Computed values

According to r2SCAN, the (201) surface plane of Co2Ge3Ni (Cmmm, No. 65) has a workfunction of 4.7 eV.

At the r2SCAN level, Co3Fe2 (I4/mmm, No. 139) shows a net spin moment of 2.3 Bohr magnetons per atom.

According to r2SCAN, the (10-10) surface plane of BaKMoO6Sc (P6_3mc, No. 186) has a valence band maximum below the vacuum level of 4.9 eV.

According to r2SCAN+rVV10, HgSeTa4 (P4mm, No. 99) has a formation energy from the elements of -0.1 eV atom⁻¹.

At the r2SCAN+rVV10 level, the (101) surface plane of La4N4OY (C2/m, No. 12) shows a γ_surf of 1.0 J/m2.

According to HSE06, CdHg3S4 (I-42m, No. 121) has a calculated smallest valence-to-conduction band separation at the same k-point of 0.82 eV and a calculated E_g (with SOC) of 0.80 eV.

At the r2SCAN level, As2NaSn2 (R-3m, No. 166) shows a crystallographic density D_x of 5.25 g/cc, an energy above the convex hull of competing phases of -12 meV/atom, an E_coh of 2.98 eV atom⁻¹ and an electronic density of states at the Fermi level N(E_F) of 0.30 per eV per atom.

According to r2SCAN, CeO6RuSr2 (P2_1/c, No. 14) has a formation energy from the elements of -2.7 eV atom⁻¹.

At the r2SCAN level, La3Lu3MoSn2 (P-62m) shows a formation energy from the elements of -0.5 eV atom⁻¹.

According to r2SCAN+rVV10, BSb (F-43m) has a modulus of elasticity in shear of 92 GPa and an E-modulus of 215 GPa.

At the r2SCAN level, F6TiTl2 (R-3m, No. 166) shows a formation energy from the elements of -3.0 eV atom⁻¹.

According to r2SCAN, Ag6As6GdNaO24Sr4 (P1, No. 1) has a modulus of elasticity in shear of 28 GPa and an E-modulus of 74 GPa.

According to the study of adsorption in HSE06+D4 (starting from r2SCAN's structures), the (10-10) surface plane of Ag5La (P6/mmm, No. 191) has a H adsorption energy (HSE06+D4) of -0.87 eV, a ΔE_ads(CO) at the HSE06-D4 level of -1.77 eV and a ΔΔE_ads(H − CO) with the D4-corrected HSE06 hybrid functional of 0.90 eV.

According to r2SCANh, Cu16ZnGa6ZrB8S32 (I-4) has a mean atomic volume of 16 Å3/atom.

At the r2SCAN level, CCaFe3 (Pm-3m, No. 221) shows a crystallographic density D_x of 5.44 g/cc, an energy above the convex hull of competing phases of 464 meV/atom, an E_coh of 4.37 eV atom⁻¹ and an electronic density of states at the Fermi level N(E_F) of 0.46 per eV per atom.

According to r2SCAN, HfO8Ti3 (C222, No. 21) has a crystallographic density D_x of 5.17 g/cc, an energy above the convex hull of competing phases of 26 meV/atom and an E_coh of 7.01 eV atom⁻¹.

At the r2SCAN+U level, Ca3FeO12ScSi3 (Ia-3, No. 206) shows a crystallographic density D_x of 3.68 g/cc and an energy above the convex hull of competing phases of 2 meV/atom.

At the r2SCAN+rVV10 level, Ag2AsCs4Te8V (P-1, No. 2) shows a net spin moment of 0.0 Bohr magnetons per atom.

According to r2SCAN0, of the electrons alone, at long wavelengths, strontium peroxide (I4/mmm, No. 139) has a n of 1.702 and a birefringence of 0.095.

At the HSE06 level, Cu2Se3SnTeZn (Cm, No. 8) shows a calculated E_g of 0.5 eV.

At the r2SCAN+rVV10 level, orpiment (arsenic trisulfide) shows a mean atomic volume of 24 Å3/atom. When it is measured, the volume is 23.14 Å³/atom (diffraction).

At the r2SCAN+U level, Co6Cu4Mn2O16Pb (C2/m, No. 12) shows a crystallographic density D_x of 6.07 g/cc.

According to r2SCAN, andalusite (Al2O5Si) has a formation energy from the elements of -3.2 eV atom⁻¹. As measured, Al2O5Si (Pnnm) has a formation enthalpy of -2589.9 kJ/mol (andalusite, 298.15 K).

According to r2SCAN, MgHf(BO3)2 (R-3) has a formation energy from the elements of -3.1 eV atom⁻¹.

According to r2SCAN+U (on a learned potential's structures, which DFT didn't relax again where its forces were small, with any size correction from that potential's own relaxations), MoO3 (Pa-3) (ion: O, by: vacancy, directions: 3) has a 3D O vacancy migration barrier of 0.15 eV.

According to r2SCAN, Mg5PbPd5Rh (I-4m2, No. 119) has a crystallographic density D_x of 8.26 g/cc, an energy above the convex hull of competing phases of 23 meV/atom, an E_coh of 3.71 eV atom⁻¹ and an electronic density of states at the Fermi level N(E_F) of 0.35 per eV per atom.

At the the study of adsorption in HSE06+D4 (starting from r2SCAN's structures) level, the (001) surface of CuMnTeO6 (C2) shows a ΔE_ads(H2O) at the HSE06-D4 level of -1.15 eV, a ΔE_ads(NH3) at the HSE06-D4 level of -1.47 eV and a H2O adsorption energy minus NH3 adsorption energy using HSE06 with Grimme's D4 dispersion correction of 0.32 eV.

According to r2SCAN+rVV10, AcMg3Sb3 (R-3) has a net spin moment of 0.0 Bohr magnetons per atom.

According to r2SCAN+rVV10, K4Mg3Rb2Se6Si3Te6 (P-42_1m, No. 113) has a net spin moment of 0.0 Bohr magnetons per atom.

According to r2SCAN, Se4Te2W3 (C2/m, No. 12) has a modulus of elasticity in shear of 18 GPa and an E-modulus of 45 GPa.

According to r2SCAN+rVV10, Pt3Rh6Se16 (P3m1, No. 156) has a mean atomic volume of 19 Å3/atom.

At the r2SCAN+rVV10 level, AlCLi (F-43m, No. 216) shows a crystallographic density D_x of 2.61 g/cc, an energy above the convex hull of competing phases of 28 meV/atom and an E_coh of 4.57 eV atom⁻¹.